DFT results

Q: What does isotropic Eliashberg theory in r²SCAN give for HoPt (Pnma, no. 62)?
A: The superconducting T_c within the isotropic approximation to Eliashberg theory is 0.0 K.

Task: estimate the isotropic Eliashberg theory in r²SCAN result for Ti2N (P4/nmm, no. 129) (spin-orbit: if heavy).
Answer: superconducting T_c within the isotropic approximation to Eliashberg theory 0.3 K

Task: estimate the isotropic Eliashberg theory in r²SCAN result for ScTi2N2 (R-3m, no. 166) (spin-orbit: if heavy).
Answer: superconducting T_c within the isotropic approximation to Eliashberg theory 0.4 K

Task: estimate the isotropic Eliashberg theory in r²SCAN result for Hf5TaC4 (C2/m, no. 12).
Answer: superconducting T_c within the isotropic approximation to Eliashberg theory 2.2 K

Q: What does isotropic Eliashberg theory in r²SCAN give for Sc2GeSe (R-3m)?
A: The superconducting T_c within the isotropic approximation to Eliashberg theory is 0.0 K.

Q: What does isotropic Eliashberg theory in r²SCAN give for Zr4C3O (Cmmm, no. 65)?
A: The superconducting T_c within the isotropic approximation to Eliashberg theory is 0.6 K.

Task: estimate the isotropic Eliashberg theory in PBEsol result for Ca3Al4Si6 (P-3m1).
Answer: superconducting T_c within the isotropic approximation to Eliashberg theory 0.0 K

Q: What does isotropic Eliashberg theory in r²SCAN give for Li5CuAl2 (Pbam, no. 55)?
A: The superconducting T_c within the isotropic approximation to Eliashberg theory is 1.1 K.

Q: What does isotropic Eliashberg theory in r²SCAN give for Zr3CuO (Cmcm, no. 63)?
A: The superconducting T_c within the isotropic approximation to Eliashberg theory is 4.4 K.

Task: estimate the isotropic Eliashberg theory in r²SCAN result for Zr3Ta2C5 (R-3m).
Answer: superconducting T_c within the isotropic approximation to Eliashberg theory 3.6 K

Task: estimate the isotropic Eliashberg theory in r²SCAN result for TiV5C6 (C2/m, no. 12).
Answer: superconducting T_c within the isotropic approximation to Eliashberg theory 14.7 K

Q: What does isotropic Eliashberg theory in r²SCAN give for AlTi4N3 MAX phase?
A: The superconducting T_c within the isotropic approximation to Eliashberg theory is 0.0 K.

Task: estimate the isotropic Eliashberg theory in r²SCAN result for LaNi2Si2 (P4/nmm, no. 129) (spin-orbit: if heavy).
Answer: superconducting T_c within the isotropic approximation to Eliashberg theory 1.5 K

Task: estimate the isotropic Eliashberg theory in r²SCAN result for Nb4V2Si5 (Ibam).
Answer: superconducting T_c within the isotropic approximation to Eliashberg theory 3.3 K

Q: What does isotropic Eliashberg theory in r²SCAN give for ErTl (Pm-3m, no. 221)?
A: The superconducting T_c within the isotropic approximation to Eliashberg theory is 0.2 K.

Task: estimate the isotropic Eliashberg theory in r²SCAN result for ZrTa2C3 (Immm, no. 71).
Answer: superconducting T_c within the isotropic approximation to Eliashberg theory 6.4 K

Q: What does isotropic Eliashberg theory in PBEsol give for Ba7Pd5 (C2/m, no. 12)?
A: The superconducting T_c within the isotropic approximation to Eliashberg theory is 0.0 K.

Q: What does isotropic Eliashberg theory in PBEsol give for PdAs2 (Pa-3)?
A: The superconducting T_c within the isotropic approximation to Eliashberg theory is 0.0 K.

Task: estimate the isotropic Eliashberg theory in r²SCAN result for Nb4CoP (P4/mcc, no. 124).
Answer: superconducting T_c within the isotropic approximation to Eliashberg theory 2.7 K

Task: estimate the isotropic Eliashberg theory in PBEsol result for Sc3AlO (Pm-3m, no. 221).
Answer: superconducting T_c within the isotropic approximation to Eliashberg theory 0.0 K

Q: What does isotropic Eliashberg theory in PBEsol give for MnP-type PtGe (Pnma)?
A: The superconducting T_c within the isotropic approximation to Eliashberg theory is 0.0 K.
Measurements on it find a superconducting temperature of 0.4 K.

Q: What does isotropic Eliashberg theory in r²SCAN give for ZrRhCu (Pnma, no. 62)?
A: The superconducting T_c within the isotropic approximation to Eliashberg theory is 0.5 K.

Q: What does isotropic Eliashberg theory in r²SCAN give for PrPdAl (P-62m, no. 189)?
A: The superconducting T_c within the isotropic approximation to Eliashberg theory is 0.9 K.

Task: estimate the Eliashberg theory (on r²SCAN's linear response, with PBEsol's spin-orbit correction) result for Hf2ZrN (C2221, no. 20) (spin-orbit: if heavy).
Answer: superconducting T_c within the isotropic approximation to Eliashberg theory 0.0 K, anisotropic Eliashberg T_c (r2SCAN, with any spin-orbit correction) 0.0 K, EPC constant λ 0.23, α²F-weighted log-average phonon energy from r2SCAN, including any correction for SOC 15.4 meV, r2SCAN electronic specific heat coefficient γ, including any spin-orbit correction 3.20 mJ/(mol K²) and λ⟨ω²⟩ (r2SCAN, with any SOC correction) 140 meV²